{"formula": "In3GaSe2S2", "sg": "R3m", "xc": "r2SCAN+D3(BJ)-ATM", "mean electron mass [electron masses]": 0.15}
{"formula": "Mg2BC2", "sg": "I4/mmm", "xc": "PET-OMat-S (machine-learned potential)", "energy of formation [eV per atom]": 0.2}
{"formula": "Au2Ge2BiSb", "sg": "Pm", "case": "+0.5% uniaxial strain parallel to [001]", "xc": "PBEsol", "volume [Å³ per atom]": 22}
{"formula": "Zn2CdMgTe4", "sg": "Cm", "xc": "PBEsol", "remark": "doubtful", "mean electronic relative permittivity": 8.047, "long-wavelength refractive index (mean over directions)": 2.837}
{"formula": "CsRb3K2As2", "sg": "P3m1", "xc": "PBEsol", "volume [Å³ per atom]": 40}
{"formula": "Sc2InAlN4", "sg": "Pm", "case": "+1.5% biaxial strain in the (010) plane", "xc": "r²SCAN", "energy relative to the unstrained cell [meV/atom]": 4.047, "mean in-plane stress, positive in tension [GPa]": 3.430}
{"formula": "CdI2-type HfSe2", "case": "-1.6% uniaxial strain parallel to [11-20]", "xc": "r2SCAN+D3(BJ)", "energy relative to the unstrained cell [meV/atom]": 2.585, "uniaxial stress, positive in tension [GPa]": -2.025}
{"formula": "Zn2La2PSbO2", "sg": "P4mm", "case": "+1.5% uniaxial strain parallel to [100]", "xc": "r²SCAN", "volume [Å³ per atom]": 20}
{"formula": "MgGeN2", "sg": "R-3m", "case": "-1% biaxial strain in the (10-10) plane", "xc": "PBEsol", "energy relative to the unstrained cell [meV/atom]": 2.812, "mean in-plane stress, positive in tension [GPa]": -4.744}
{"formula": "Nb4N2SnS", "sg": "P-6m2", "case": "on the lattice of Nb4B2SnS", "xc": "PBEsol", "calculated band gap [eV]": 0.0}
{"formula": "SiSSe", "sg": "C2/m", "case": "-3% biaxial strain in the (001) plane", "xc": "r2SCAN+D3(BJ)", "energy relative to the unstrained cell [meV/atom]": 11.54, "mean in-plane stress, positive in tension [GPa]": -2.491}
{"formula": "GaB2As2Sb", "sg": "I-4m2", "xc": "LDA", "bulk modulus [GPa]": 105}
{"formula": "WTi2", "sg": "I4/mmm", "xc": "MACE-MPA-0 (machine-learned potential)", "lowest optical phonon at the zone centre (negative if imaginary) [cm⁻¹]": 148.6}
{"formula": "Zn2BeMgTe4", "sg": "R3m", "xc": "HISS", "remark": "without LO-TO splitting", "top optical phonon [cm⁻¹]": 484}
{"formula": "In5As4Sb", "sg": "I-4m2", "case": "+0.8% uniaxial strain parallel to [001]", "xc": "PET-OMAD-S+D3(BJ) (machine-learned potential)", "remark": "without LO-TO splitting", "top optical phonon [cm⁻¹]": 225}
{"formula": "NbAlCa2O6", "sg": "I4/m", "xc": "LDA", "hole mass (harmonic mean over directions) [m_e]": 1.890}
{"formula": "MnO", "sg": "Cmc2_1", "case": "(001) in-plane biaxial strain of -3%", "xc": "r2SCAN0", "net moment [μB per atom]": 0.0}
{"formula": "Cu2LiRbBr4", "sg": "I222", "xc": "HSE06", "calculated band gap [eV]": 3.6}
{"formula": "Y2C3N6", "sg": "C2/m", "xc": "SCAN", "calculated band gap [eV]": 2.8}
{"formula": "Cd2ZnMgTe4", "sg": "Cm", "xc": "r²SCAN", "static permittivity": 10}
{"formula": "GaSnAgF6", "sg": "P312", "case": "(11-20) in-plane biaxial strain of -2%", "xc": "HSE06+BSE", "binding energy of the lowest direct exciton [eV]": 1.638}
{"formula": "AlInBeSe4", "sg": "I-4", "xc": "PBEsol", "mean electronic relative permittivity": 7.129, "long-wavelength refractive index (mean over directions)": 2.670, "birefringence (extraordinary less ordinary index)": -0.034}
{"formula": "SrNa2SiTe4", "sg": "I222", "case": "on the lattice of SrAg2SiTe4", "xc": "HSE06", "calculated band gap [eV]": 1.6}
{"formula": "GaSc2N3", "sg": "Pmmm", "xc": "PBEsol", "energy of formation [eV per atom]": -1.4}
{"formula": "CsLaIn2Br6", "sg": "R3", "xc": "AM05", "energy of formation [eV per atom]": -1.5}
{"formula": "Ga", "sg": "Cmcm", "case": "at 9 GPa", "xc": "r²SCAN", "lowest optical phonon at the zone centre (negative if imaginary) [cm⁻¹]": 65.51}
{"formula": "ZnPtC4N4", "sg": "P4_2/mcm", "xc": "HSE06", "calculated smallest direct gap [eV]": 5.619}
{"formula": "3R-WS2", "case": "under +2.25% shear between [11-20] and [0001]", "xc": "r2SCAN+D3(BJ)", "remark": "without LO-TO splitting", "top optical phonon [cm⁻¹]": 439, "measured": "unstrained WS2 (P63/mmc): highest zone-centre phonon 438.3 cm⁻¹ (powder, 300 K, infrared reflectance)"}
{"formula": "Ru4Ba2Ge2AsP", "sg": "Amm2", "xc": "r²SCAN", "calculated band gap [eV]": 0.0}
{"formula": "Zn6Pd4ScZr", "sg": "I4mm", "xc": "AM05", "density of states within about 0.4 eV of the Fermi level [states/eV per atom]": 0.552}
{"formula": "BiSeBr", "sg": "P6_3mc", "case": "(0001) in-plane biaxial strain of +0.75%", "xc": "HSE06+D3", "lattice constant a [Å]": 4.165, "lattice constant c [Å]": 13.03, "density [g/cm³]": 6.242, "mean distance to the nearest neighbour [Å]": 2.910, "shortest distance from Bi to its first shell of neighbours [Å]": 2.836, "longest distance from Bi to its first shell of neighbours [Å]": 3.059, "measured": "unstrained BiSeBr (Pnma): density 6.94 g/cm³ (298 K, X-ray)"}
{"formula": "BeLiP", "sg": "P4/nmm", "case": "+0.75% uniaxial strain parallel to [001]", "xc": "LDA (VWN)", "calculated band gap [eV]": 1.1}